cubic ZrCoNiZn (space group F-43m) by PBEsol → D(E) averaged from about 0.2 eV below to about 0.2 eV above E<sub>F</sub> 0.828 states/eV per atom, ⟨v<sub>F</sub>⟩ 3.164 10⁵ m/s, C11 166.8 GPa, C12 172.2 GPa, C44 74.13 GPa
tetragonal CsKPdH<sub>2</sub> (space group I4mm) by r2SCAN → D<sub>calc</sub> 3.778 g/cc, average nearest-neighbor distance ⟨d<sub>NN</sub>⟩ 2.222 Å, lattice parameter a 4.301 Å, c-axis lattice parameter 13.33 Å, mean distance d<sub>avg</sub> of the 5 nearest atoms from the Cs site 3.045 Å
tetragonal ordered K<sub>0.5</sub>Rb<sub>0.5</sub>MgAs (space group P4mm) by PBEsol → lowest Γ-point phonon frequency excluding acoustic modes (imaginary reported as negative) 78.30 cm⁻¹
hexagonal WAs<sub>2</sub> (space group P-6m2) by MACE-MPA-0 (machine-learned potential) → enthalpy of formation -0.05 eV/atom
SrInCuS3 (space group Cmcm) by r2SCAN → enthalpy of formation -1.18 eV/atom
Be2STe (space group I-42d), +1.2% biaxial strain in the (001) plane by r2SCAN → strain energy 2.186 meV per atom, average in-plane stress (σ<sub>xx</sub> + σ<sub>yy</sub>)/2 (tensile > 0) 1.575 GPa
monoclinic C<sub>2</sub>BiO<sub>3</sub> (space group C2/m), under biaxial strain of -0.8% in the (100) plane by MACE-MPA-0+D3(BJ) (machine-learned potential) → average volume per atom 14.4 A^3/atom
triclinic Pd<sub>4</sub>AuAl (space group P-1) by MACE-MPA-0 (machine-learned potential) → average volume per atom 15.5 A^3/atom
tetragonal Ta<sub>2</sub>Nb<sub>5</sub> (space group I4/mmm) by PET-OMAD-S (machine-learned potential) (remark: without LO-TO splitting) → highest phonon wavenumber at q = 0 (without LO–TO splitting) 206 cm⁻¹
monoclinic RuPSe (space group P2<sub>1</sub>/c) by optPBE-vdW → average volume per atom 17.0 A^3/atom
rock-salt CaO (space group Fm-3m) by PBEsol+D3(BJ) → static ε<sub>r</sub> 14.7; vs expt.: static permittivity = 11.1 (infrared dielectric response)
rhombohedral Co<sub>3</sub>Ge<sub>2</sub> (space group R-3m) by PBEsol → average volume per atom 12.4 A^3/atom
hexagonal ordered Mo<sub>2</sub>BSn<sub>0.5</sub>Ge<sub>0.5</sub> (space group P-6m2) by PBEsol → D(E) averaged from about 0.2 eV below to about 0.2 eV above E<sub>F</sub> 0.503 states/eV per atom, Voigt–Reuss–Hill shear modulus 97.70 GPa, Hill Young's modulus E<sub>H</sub> 253.0 GPa, C11 309.3 GPa, C12 125.1 GPa, C13 166.6 GPa
anosovite-type Ta<sub>3</sub>N<sub>5</sub> by r2SCAN → mean clamped-ion dielectric constant 9.419, long-wavelength index of refraction (isotropic average) 3.069
hexagonal Hf<sub>3</sub>W<sub>3</sub>Ge<sub>2</sub>Si (space group P-62m) by PBEsol → lowest Γ-point phonon frequency excluding acoustic modes (imaginary reported as negative) 89.48 cm⁻¹
rhombohedral TiTaRe<sub>2</sub>Mo<sub>4</sub> (space group R-3m) by rVV10 → D(E) averaged from about 0.2 eV below to about 0.2 eV above E<sub>F</sub> 0.442 states/eV per atom
ZrS2 (space group P63mc), +3% uniaxial strain along [11-20], other dimensions held by r2SCAN+D3(BJ) (remark: without LO-TO splitting) → highest phonon wavenumber at q = 0 (without LO–TO splitting) 342 cm⁻¹; vs expt.: unstrained ZrS2 (P-3m1): highest zone-centre phonon = 335 cm⁻¹ (Raman at room temperature)
w-BN (space group P6<sub>3</sub>mc), under biaxial strain of -0.5% in the (11-20) plane by r2SCAN+D3(BJ) → strain energy 1.109 meV per atom, average in-plane stress (σ<sub>xx</sub> + σ<sub>yy</sub>)/2 (tensile > 0) -5.462 GPa
MoSi2-type AlAu<sub>2</sub> by PBEsol → average volume per atom 16.1 A^3/atom
monoclinic SnPbScI<sub>7</sub> (space group Cm) by PBEsol (remark: doubtful) → effective mass of electrons 1.02 m0
rhombohedral Ge<sub>2</sub>O<sub>3</sub> (space group R-3) by r2SCAN (remark: doubtful: it includes the strain energy of another functional's geometry) → enthalpy of formation -1.59 eV/atom
tetragonal CsBeP (space group P4/nmm) by PBEsol → effective mass of electrons 0.22 m0
orthorhombic CrFeB<sub>2</sub> (space group Amm2) by WC → D(E) averaged from about 0.2 eV below to about 0.2 eV above E<sub>F</sub> 0.684 states/eV per atom, ⟨v<sub>F</sub>⟩ 2.570 10⁵ m/s, DOS spin polarization near E<sub>F</sub> -2.51 %, largest on-site spin moment 1.576 Bohr magnetons
Mg2LiAg (space group Fm-3m) by PBEsol → enthalpy of formation -0.22 eV/atom
rhombohedral ordered In<sub>0.75</sub>Al<sub>0.25</sub>P<sub>0.25</sub>Sb<sub>0.75</sub> (space group R3m) by HSE06 → computed band gap E<sub>g</sub> 0.00 eV
TiSi4C5 (space group I-4) by PBEsol → long-wavelength index of refraction (isotropic average) 3.141
monoclinic BaCu<sub>2</sub>Ga (space group C2/m) by HSE06 → computed band gap E<sub>g</sub> 0.00 eV
orthorhombic La<sub>2</sub>Si (space group Cmcm) by HSE03+SOC → computed band gap E<sub>g</sub> 0.00 eV
rocksalt BaTe, under biaxial strain of -1.5% in the (001) plane by LDA → average volume per atom 39.2 A^3/atom; vs expt.: unstrained BaTe (Fm-3m): volume = 42.62 Å³/atom (diffraction)
Cd4MgSe5 (space group I-4m2) by PBEsol (remark: without LO-TO splitting) → highest phonon wavenumber at q = 0 (without LO–TO splitting) 295 cm⁻¹
monoclinic PdAs<sub>2</sub> (space group C2/c) by PBEsol (remark: doubtful: the gap is so narrow that the bands may be inverted) → effective mass of electrons 0.10 m0
rhombohedral In<sub>2</sub>C<sub>3</sub>N<sub>6</sub> (space group R32) by LDA → effective mass of electrons 1.38 m0